Computed values

1. Cu2CrS4 (P-42m, tetragonal): r2SCAN+rVV10 calculated minimum direct band gap 0.552 eV
2. AgCuGeSe3 (010) (Cc, monoclinic), 6.0-Å-thick slab: HSE06 calculated minimum direct band gap 0.660 eV
3. BaMo3Te3 (0001) (P6_3/m, hexagonal), 6.8-Å-thick slab: HSE06 (remark: doubtful) calculated minimum direct band gap 0.307 eV
4. CuIrS2 (010) (P2_1/m, monoclinic), 12.5-Å-thick slab: HSE12 calculated minimum direct band gap 1.462 eV
5. Al2AsBi (110) (I-42d, tetragonal), 4.3-Å-thick slab: HSE06 calculated minimum direct band gap 2.297 eV
6. SiO2 (R32): LDA calculated minimum direct band gap 5.548 eV; vs experiment: SiO2 (P42/mnm): optical gap = 8.75 eV (single crystal, 290 K, optical absorption threshold)
7. Ba2ThCu2Se5 (C2/m), (010) surface, 8.4 Å film: PBEsol calculated minimum direct band gap 0.951 eV
8. Ag2SiS3 (100) (Cmc2_1, orthorhombic), 17.1-Å-thick slab: HSE12s calculated minimum direct band gap 2.907 eV